Computed values

## Hg2MgN2 [P-3m1, #164]
PET-OMAD-S (machine-learned potential) results
Hill shear modulus: 42.09 GPa
aggregate Young's modulus Y (VRH): 112.2 GPa
c11: 156.4 GPa
c12: 84.08 GPa
c13: 87.09 GPa
c33: 183.9 GPa

## ordered Sc0.5In0.5N [P4/mmm, #123]
PBEsol results
Hill shear modulus: 119.9 GPa
aggregate Young's modulus Y (VRH): 297.0 GPa
c11: 374.4 GPa
c12: 78.92 GPa
c13: 123.0 GPa

## ordered W0.5Mo0.5Se1.75Te0.25 [Pm, #6]
PET-OMAD-S+D3(BJ) (machine-learned potential) results
Hill shear modulus: 47.48 GPa
aggregate Young's modulus Y (VRH): 116.8 GPa
Poisson's ratio (Voigt–Reuss–Hill average): 0.230

## Sc3InAl2N6 [Cm]
SevenNet-l3i5 (machine-learned potential) results
Hill shear modulus: 89.83 GPa
aggregate Young's modulus Y (VRH): 233.1 GPa
Poisson's ratio (Voigt–Reuss–Hill average): 0.298
polycrystalline longitudinal sound velocity: 7.925 km/s
isotropic aggregate VS: 4.254 km/s
θD from elastic constants: 639.6 K

## NiPt2CoSi4 [Pm, #6]
SevenNet-l3i5 (machine-learned potential) results
Hill shear modulus: 48.99 GPa
aggregate Young's modulus Y (VRH): 134.3 GPa
Poisson's ratio (Voigt–Reuss–Hill average): 0.370
polycrystalline longitudinal sound velocity: 5.014 km/s
isotropic aggregate VS: 2.275 km/s
θD from elastic constants: 319.9 K

## KSbS2 [R-3m]
LDA results
Hill shear modulus: 27.87 GPa
aggregate Young's modulus Y (VRH): 70.72 GPa
c11: 92.14 GPa
c12: 27.05 GPa
c13: 35.56 GPa

## Cs2SnF6 [Fm-3m]
LDA results
Hill shear modulus: 7.65 GPa
aggregate Young's modulus Y (VRH): 20.77 GPa
c44: 7.99 GPa
isotropic aggregate VS: 1.242 km/s
θD from elastic constants: 157.2 K

## GaBP2 [P-4m2, #115]
PBEsol results
Hill shear modulus: 83.53 GPa
aggregate Young's modulus Y (VRH): 202.6 GPa
c11: 233.3 GPa
c12: 35.78 GPa
c13: 73.19 GPa

## Pt2NiCu [P-6m2]
SevenNet-0 (machine-learned potential) results
Hill shear modulus: 54.55 GPa
aggregate Young's modulus Y (VRH): 152.0 GPa
c11: 336.0 GPa
c12: 232.3 GPa
c13: 177.3 GPa
c33: 309.1 GPa

## Ru3Co2Ni3 [P-4m2]
PET-OMat-S (machine-learned potential) results
Hill shear modulus: 101.5 GPa
aggregate Young's modulus Y (VRH): 261.8 GPa
c11: 285.1 GPa
c12: 182.0 GPa
c13: 159.1 GPa
c33: 293.4 GPa

## PtS2 [P-3m1, #164]
optB88-vdW results
remark: doubtful: it relaxed to a cell whose proportions differ from the given one's by over 8%
Hill shear modulus: 34.79 GPa
aggregate Young's modulus Y (VRH): 84.80 GPa
c11: 194.9 GPa
c12: 58.01 GPa
c13: 27.00 GPa

## bcc Fe [Im-3m, #229], initial structure: BCC
PET-OMat-S (machine-learned potential) results
Hill shear modulus: 81.40 GPa
aggregate Young's modulus Y (VRH): 199.9 GPa
E − E_hcp: -58.34 meV atom⁻¹
Poisson's ratio (Voigt–Reuss–Hill average): 0.228
polycrystalline longitudinal sound velocity: 5.326 km/s
isotropic aggregate VS: 3.162 km/s
measured: shear modulus = 81.2 GPa (polycrystal, 10 MHz pulse-echo), Young's modulus = 197 GPa (bcc), Poisson's ratio = 0.29 (α, 298 K), longitudinal speed of sound = 5900 m/s, or 5.9 km/s (298 K), transverse speed of sound = 3240 m/s (293 K)